In4Se3 (indium selenide) (Pnnm), (110) facet, film 9.3 angstroms in thickness by TPSS -> VBM depth below vacuum 4.55 eV
(100) antiferrodistortive SrTiO3 surface, film 8.2 angstroms in thickness by DFT (PBEsol) (remark: doubtful: the cells may differ in a second way, such as a distortion that only some of them made, so their differences needn't come from the stated change) -> VBM depth below vacuum 6.21 eV; vs experimental value: SrTiO3 (cubic perovskite, Pm-3m): ionisation energy 7.5 eV ((001) face, photoelectron spectroscopy)
(110) Pb2MgSeTe2 surface (I4mm), film 12.6 angstroms in thickness by r2SCAN meta-GGA -> VBM depth below vacuum 4.62 eV
Ga3As2Bi (I-4m2), (100) surface, 4.2 Å film by PBEsol+D3(BJ) -> VBM depth below vacuum 4.33 eV
InCl (indium chloride), 2D form by rSCAN -> VBM depth below vacuum 5.51 eV
CdCl2 (cadmium chloride) (R-3m), 2D form, 2-layer slab by rev-vdW-DF2 -> VBM depth below vacuum 8.12 eV
GaN (gallium nitride), (10-10) surface slab, thickness: approx. 11 Å by DFT (PBEsol) -> VBM depth below vacuum 5.75 eV
(11-20) ordered Hg0.5Cd0.5S0.5Te0.5 surface (R3m), film 6.7 angstroms in thickness by r2SCAN meta-GGA -> VBM depth below vacuum 5.53 eV
zinc-blende GaAs (F-43m), (110) surface, 8.1 Å film by DFT (PBEsol) -> VBM depth below vacuum 4.97 eV; vs experimental value: ionisation energy 5.5 eV (zinc blende, single crystal, (110) face, cleaved in UHV)
BiSbSe3 (R3m), sheet, 1 layer by HSE06 hybrid DFT (remark: doubtful) -> VBM depth below vacuum 5.99 eV
MgO (magnesium oxide), (10-10) surface slab, thickness: approx. 12 Å by DFT (PBE) -> VBM depth below vacuum 5.30 eV
(11-20) Mg2AsI surface (P3m1), film 4.1 angstroms in thickness by DFT-LDA -> VBM depth below vacuum 5.26 eV